First-principles data

Calculations on ordered AlAs0.5Sb0.5 [No. 115] (+2% biaxial strain in the (001) plane, other dimensions held) with PBEsol+SOC (remark: without LO-TO splitting) yield a highest Γ-point phonon frequency of 339 cm-1. With DFT-PBEsol, we obtain for B4P3N [P-43m] a Tr(κ_L)/3 at 300 K of 168.6 W/(m K) and a mean phonon thermal conductivity κ_ph at 300 K, excluding phonon-isotope scattering of 176.9 W/(m K). With B3LYP, we obtain for zinc-blende CdTe [F-43m] (+3% biaxial strain in the (001) plane) a calculated direct band gap of 1.623 eV. In the lab, unstrained CdTe (zinc blende, F-43m) shows a band gap of 1.5 eV. Calculations on SrPbSe2 [No. 123] with DFT-PBEsol yield a calculated E_g of 0.74 eV. With PET-OMAD-S (machine-learned potential), we obtain for TaAs2 [No. 12] (remark: without LO-TO splitting) a highest Γ-point phonon frequency of 265 cm-1. In experiments on TaAs2 (C2/m), the highest zone-centre phonon is 286.3 cm⁻¹ (monoclinic, single crystal, 10 K, polarized Raman scattering). With GW (G0W0 from PBE), we obtain for zinc-blende AlAs [F-43m] (-1% uniaxial strain along [111]) a calculated E_g of 1.98 eV. Experiment gives unstrained AlAs (F-43m) a band gap of 2.2 eV (0 K). Calculations on face-centered cubic Pd (+2.25% biaxial strain in the (001) plane) with GFN1-xTB (tight binding) yield a mean atomic volume of 15.9 Å³/atom. In the lab, unstrained Pd (Fm-3m) shows a volume of 14.71 Å³/atom (diffraction). With DFT (LDA), we obtain for bcc Rb an electronic DOS in a window of about ±0.2 eV centered on the Fermi energy of 0.895 states/eV per atom and an average v_F of 7.011 10⁵ m/s. With DFT (r2SCAN), we obtain for A15 Nb3Sn (+1% biaxial strain in the (001) plane) a calculated E_g of 0.00 eV. Experiment gives unstrained Nb3Sn (A15, Pm-3n) a band gap of 0 eV (a metal, no gap). Calculations on LaCo2B2 [No. 139] (+3% uniaxial strain along [001], other dimensions held) with CHGNet 0.3.0 (machine-learned potential) yield a strain energy of 5.849 meV/atom and a longitudinal stress in uniaxial tension (+) or compression (−) of 4.471 GPa. Calculations on ordered InP0.5As0.5 [No. 115] with HSEsol yield a calculated E_g of 0.82 eV. Calculations on CsBr2F [P4/mmm] with DFT (r2SCAN) yield a lattice constant a of 4.271 angstrom, a c-axis lattice parameter of 7.324 angstrom, a ρ_calc of 3.873 g/cc, an average nearest-neighbor distance ⟨d_NN⟩ of 2.559 angstrom, a minimum first-shell distance around F of 2.478 angstrom and a longest F bond length in the first coordination shell of 2.478 angstrom. With PBE+rVV10L, we obtain for AgAl4 [No. 139] a mean atomic volume of 16.5 Å³/atom. Calculations on white tin (Sn) (-1.6% biaxial strain in the (001) plane) with PBEsol+SOC yield a calculated E_g of 0.00 eV. When unstrained Sn (I41/amd) is measured, the band gap is 0 eV (a metal, no gap). Calculations on hcp Sc with DFT-PBEsol yield a ρλ perpendicular to the c-axis of 13.60 10⁻¹⁶ Ω m² and a ρ_0λ along c of 5.057 10⁻¹⁶ Ω m². Calculations on cristobalite-type BPO4 [I-4] with DFT-PBEsol yield a calculated direct band gap of 7.543 eV. Calculations on ordered Cd0.5Zn0.5Se [No. 115] with DFT (LDA) yield a calculated direct band gap of 0.666 eV. Experiment gives Cd0.5Zn0.5Se (alloy, F-43m) a band gap of 2.1 eV (experimental value quoted from Adachi's 2009 compilation). With revPBE, we obtain for gamma-ZrH a mean atomic volume of 13.2 Å³/atom. As measured, it has a volume of 13.01 Å³/atom (diffraction). Calculations on KO3Br [No. 160] (at 4.5 GPa) with DFT-PBEsol yield a mean atomic volume of 14.4 Å³/atom. When KO3Br (R3m) at ambient pressure is measured, the volume is 16.95 Å³/atom (diffraction). With DFT-PBEsol, we obtain for ordered Na0.25Li0.75Br [No. 221] a bulk modulus B_0 of 27 GPa. Calculations on B2 RuAl [No. 221] (-1% biaxial strain in the (001) plane) with DFT-PBEsol yield an electronic DOS in a window of about ±0.2 eV centered on the Fermi energy of 0.758 states/eV per atom, an average v_F of 5.756 10⁵ m/s, an isotropically averaged Drude plasma energy of 7.942 eV, a free-carrier plasma energy in the ab plane of 7.941 eV, a Drude plasma energy ħω_p along the c axis of 7.945 eV and a directionally averaged resistivity–mean free path product of 5.507 10⁻¹⁶ Ω m². Calculations on HfAl3 [No. 221] (on the lattice of HfIr3) with DFT-PBEsol yield an average nearest-neighbor distance ⟨d_NN⟩ of 2.772 angstrom and an average Al-site bond length (12 nearest neighbors) of 2.772 angstrom. With DFT (r2SCAN), we obtain for AlBP2 [P3m1] (+3% uniaxial strain along [1-100], other dimensions held) a calculated E_g of 0.72 eV. With DFT-PBEsol, we obtain for Mo3NbN4 [No. 123] a mean atomic volume of 10.0 Å³/atom.